First-principles data

- tetragonal CsPb2Br5 in I4/mcm: BEEF-vdW bulk modulus B_0 12 GPa [experiment: bulk modulus 11.5 GPa (tetragonal layered, high-pressure diffraction)]
- Al2 Y1 in Fd-3m: B3LYP bulk modulus B_0 79 GPa [experiment: bulk modulus 80 GPa]
- Bi1 Cu1 O1 Se1 in P4/nmm: B3LYP bulk modulus B_0 74 GPa [experiment: bulk modulus 83 GPa (powder, synchrotron XRD in diamond anvil cell)]
- CsCl-type YMg: HSE06+D3 bulk modulus B_0 47 GPa [experiment: bulk modulus 42 GPa (Voigt average from measured stiffnesses)]
- antifluorite Be2B: vdW-DF-cx bulk modulus B_0 142 GPa [experiment: bulk modulus 152 GPa (ceramic, contains BeO and BeB2 impurities, some porosity)]
- orthorhombic FeSe2: revPBE bulk modulus B_0 112 GPa [experiment: bulk modulus 121.6 GPa (marcasite-type orthorhombic, single crystal, 300 K, single-crystal X-ray microdiffraction in diamond anvil cell)]
- hexagonal close-packed Tm: MS2 bulk modulus B_0 48 GPa [experiment: bulk modulus 44.5 GPa (CRC handbook value)]
- smithsonite (ZnCO3): r2SCAN0 bulk modulus B_0 142 GPa [experiment: bulk modulus 124 GPa (compression equation of state)]